| Formula | Symmetry | System | Functional | Remark | Result | measured |
|---|---|---|---|---|---|---|
| hcp iridium | - | - | GFN1-xTB (tight binding) | - | V/N 15.4 A^3/atom | Ir (Fm-3m): volume = 14.15 Å³/atom (diffraction) |
| tetragonal SnCeBa2O6 | No. 123 | - | MACE-MPA-0 (machine-learned potential) | - | V/N 16.2 A^3/atom | - |
| monoclinic SnBaN2C2S2Cl2 | No. 6 | - | DFT-PBEsol | - | unit cell dimension a 5.780 Å; b lattice parameter 4.341 Å; unit-cell parameter c 8.632 Å; calculated density 3.452 g/cm³; average nearest-neighbor distance 1.900 Å; angle β between the conventional lattice vectors a and c 100.3 degrees | - |
| Ba2PbSnO6 | P4/mmm | - | DFT-PBE | - | V/N 15.4 A^3/atom | - |
| TiSiN2O | Cc | +2.4% biaxial strain in the (001) plane | MACE-MPA-0+D3(BJ) (machine-learned potential) | doubtful: it relaxed to a cell whose proportions differ from the given one's by over 8% | lowest zone-center optical phonon frequency (negative if imaginary) 133.8 1/cm | - |
| GaAlN2 | P3m1 | +2% biaxial strain in the (0001) plane | PBEsol+D3(BJ) | doubtful: it includes the strain energy of another functional's geometry | E_strained − E_unstrained -3.379 meV atom⁻¹ | - |
| rock-salt titanium(III) nitride | - | uniaxial [001] strain of +2%, laterally clamped | DFT-PBE | - | lowest zone-center optical phonon frequency (negative if imaginary) 447.6 1/cm | - |
| FeCoPd | P3m1 | +2% uniaxial strain along [0001] | EAM (force field) | - | V/N 12.8 A^3/atom | - |
| monoclinic Sn3Ge4Te7 | No. 12 | -3% (010) biaxial strain | DFT-PBE | - | theoretical bandgap energy 0.00 eV | - |
| tetragonal MgLi2I4 | No. 111 | - | PET-OMAD-S (machine-learned potential) | - | lowest zone-center optical phonon frequency (negative if imaginary) 37.25 1/cm | - |
| L12 Fe3Ni | Pm-3m | - | DFT-PBEsol | - | V/N 10.5 A^3/atom | - |
| SnSi4Ge5 | Imm2 | - | DFT-PBE | - | unit cell dimension a 4.036 Å; b lattice parameter 20.20 Å; unit-cell parameter c 5.712 Å; calculated density 4.238 g/cm³; average nearest-neighbor distance 2.442 Å; shortest Si–X distance (X in the first shell) 2.419 Å | - |
| orthorhombic ReMo3S8 | No. 44 | +1.5% (010) biaxial strain | DFT-PBEsol | - | DOS within ~0.4 eV of E_F 0.258 states/eV per atom | - |
| PbSiGe2 | P3m1 | - | DFT-PBEsol | - | density of states at the Fermi level 0.148 states/eV per atom; avg. Fermi velocity v_F 3.883 10⁵ m/s | - |
| tetragonal TiHf2C2N | No. 107 | - | DFT-PBE | - | (ρλ)_c 14.05 10⁻¹⁶ Ω m² | - |
| CuBeAs | P63/mmc | - | PET-MAD-S 1.6 (machine-learned potential) | without LO-TO splitting | highest Γ-point phonon frequency 585 1/cm | - |
| Li4Ti2PbSiO10 | P-4m2 | - | DFT-r2SCAN | - | electron effective mass 1.94 m_0 | - |
| rhombohedral TiSiC2 | No. 160 | - | WC | - | orientationally averaged effective hole mass (harmonic average) 1.370 m_0 | - |
| CsCl-type argentous fluoride | - | -2% (001) biaxial strain | DFT-PBEsol | - | lowest zone-center optical phonon frequency (negative if imaginary) 155.4 1/cm | - |
| SnGe2N4 | Imma | +0.75% biaxial strain in the (001) plane | DFT (LDA) | - | orientationally averaged effective hole mass (harmonic average) 0.739 m_0 | - |
| hexagonal GaN (gallium mononitride) | No. 194 | - | DFT (LDA) | - | E_f -0.21 eV atom⁻¹ | GaN (P63mc): formation enthalpy = -160 kJ/mol, or -0.81 eV/atom (298 K, thermochemical tables) |
| ReWS3Se | - | freestanding sheet, ΔL/L_0 = +3% along the in-plane direction orthogonal to a shortest lattice vector, other dimensions clamped | MACE-MPA-0 (machine-learned potential) | - | E_strained − E_unstrained -3.580 meV atom⁻¹; 2D uniaxial stress σ (positive in tension) 2.819 N/m | - |
| Fe7CoPdNi5 | P4mm | -1.5% biaxial strain in the (001) plane | rSCAN | - | DOS within ~0.4 eV of E_F 0.624 states/eV per atom; DOS spin polarization near E_F -58.09 %; largest local magnetic moment (spin contribution) 2.918 μ_B | - |
| cubic AgLiTe | No. 216 | - | DFT-PBEsol | - | isotropic shear modulus μ (Hill approximation) 15.79 GPa; Young's modulus E in the Hill approximation 42.46 GPa; elastic tensor component C11 59.30 GPa; elastic tensor component C12 38.61 GPa; elastic tensor component C44 20.97 GPa | - |